compound, space group, case, experiment, method, result
Na3MoO4, Pmn21, -, -, r2SCAN+U, modulus of elasticity in shear 14 GPa; modulus of elasticity 37 GPa
Mg2Ta2O7, C2/m, (010) slab, -, r²SCAN, valence band maximum below the vacuum level 7.39 eV
MnCuGa, P6_3/mmc, -, -, r²SCAN, E_f -0.19 eV per atom
calcium pyroantimonate, Imma, -, -, r2SCAN+U, "Debye-averaged speed of sound 4.78 km s⁻¹; maximum speed of sound in any direction 7.84 km s⁻¹; min. single-crystal sound speed (all directions) 4.02 km s⁻¹; polycrystalline specific acoustic impedance ρv_L 38.4 MRayl; κ_min (Cahill, 300 K) 1.29 W/m·K"
MgZnTe2, P-4m2, -, -, DD-RSH-CAM with spin-orbit coupling, "computed bandgap difference (lowest direct − fundamental, DD-RSH-CAM) 0.00 eV"
Ti3Nb2Mo, P21/m, -, -, r²SCAN, density 6.93 g/cc; ΔE vs. competing phases 23 meV/atom; E_coh 5.45 eV per atom; density of states at the Fermi energy 1.07 per eV per atom
Ac2ZnO2, I4/mmm, -, -, "r2SCAN, with independent particles", 365 nm k value of the film 0.43; film refractive index at 365 nm 2.28
trirutile-type magnesium tantalate, -, -, "optical gap 4.28 eV (at an unstated temperature, from the absorption edge in transmission, on a single crystal)", HSEsol, computed band-gap energy 4.45 eV
AgCu2SbS4, I-42m, -, -, r²SCAN, "phonon mean free path at 50% cumulative lattice thermal conductivity at room temperature (BTE, r2SCAN) 21.4 nm; fractional four-phonon contribution to the inverse lifetime of heat-carrying phonons at room temperature from Boltzmann transport theory at the r2SCAN level 30.7 %"
CdGa4Sb4S, Cm, -, -, HSE06, computed band-gap energy 0.91 eV
sudburyite (PdSb), P63/mmc, -, -, r²SCAN, modulus of elasticity in shear 34 GPa; modulus of elasticity 92 GPa
chalcopyrite zinc germanium phosphide, I-42d, -, "thermal conductivity 35 W/(m K) (single crystal, in the basal plane), thermal conductivity 36 W/(m K) (chalcopyrite, single crystal, along c)", HSE06, "lattice thermal conductivity κa at room temperature (Boltzmann transport, HSE06 hybrid functional) 40.09 W/m·K; lattice thermal conductivity along the b axis at room temperature from the Boltzmann transport equation with HSE06 40.09 W/m·K; c-axis κl at room temperature obtained by solving the BTE at the HSE06 level 41.92 W/m·K; Λ at κ_cum/κL = 0.5 (HSE06 phonon BTE, 300 K) 516.2 nm; Tr(κL)/3 of the isotope-pure crystal at room temperature from the phonon Boltzmann equation with HSE06 43.76 W/m·K; HSE06-BTE ratio of four-phonon to total scattering for heat-conducting modes at room temperature 8.5 %"